Simulation summary

Formula & Space group & Case & Functional & Remark & Result & experiment \\
\hline
fluorite-type PtAl2 & Fm-3m & - & PBE & - & formation energy -0.87 eV per atom & formation enthalpy -252 kJ/mol, or -0.8706 eV/atom (quoted from the de Boer and Pretorius compilations) \\
Al₂O₃ & R3m, no. 160 & under biaxial strain of -0.75% in the (0001) plane & SevenNet-l3i5 (machine-learned potential) & without LO-TO splitting & highest zone-center phonon 844 cm⁻¹ & unstrained Al2O3 (corundum, R-3c): highest zone-centre phonon 751 cm⁻¹ (ceramic, Raman backscattering) \\
MoTiC₂ & R3̄m, no. 166 & - & r2SCAN & - & volume 10.2 Å³ per atom & - \\
α-NiS & - & +1% uniaxial deformation along [11̄00] & PBE & doubtful & mean Fermi velocity 3.484 10⁵ m/s & - \\
anti-CdI2-type Ti₂O & - & - & PBEsol & - & volume 11.9 Å³ per atom & - \\
LuF₃ & P3̄m1, no. 164 & (0001)-plane biaxial strain: +2.4%, cell clamped out of plane & PBE & without LO-TO splitting & highest zone-center phonon 424 cm⁻¹ & unstrained LuF3 (Pnma): highest zone-centre phonon 528 cm⁻¹ (295 K, polarized Raman) \\
Zr₂Nb₂N₃ & I4/mmm, no. 139 & +1.2% uniaxial deformation along [110] & LDA (VWN) & - & density of states within about 0.2 eV of the Fermi level 0.479 states/eV per atom & - \\
HfTi₂BaO₆ & R32, no. 155 & 6 GPa & PBEsol & - & lattice constant a 5.538 Å; lattice constant c 13.03 Å; density 7.306 g/cm³; mean distance to the nearest neighbour 2.013 Å & - \\
GeTiO₄ & P312, no. 149 & cell parameters taken from GeSiO₄ & r2SCAN & - & hole mass (harmonic mean over directions) 2.502 m_e & - \\
ordered Sn₀.₅Si₀.₂₅Ge₀.₂₅O₂ & Immm, no. 71 & - & PBEsol & - & volume 10.4 Å³ per atom & - \\
Sr2TiMnO6 & P4/mmm & - & LDA & not the ground state & volume 11.0 Å³ per atom & - \\
beta-ZrNCl & - & under biaxial strain of -1.5% in the (0001) plane & rev-vdW-DF2 & - & volume 17.0 Å³ per atom & unstrained ZrNCl (R-3m): volume 17.29 Å³/atom (diffraction) \\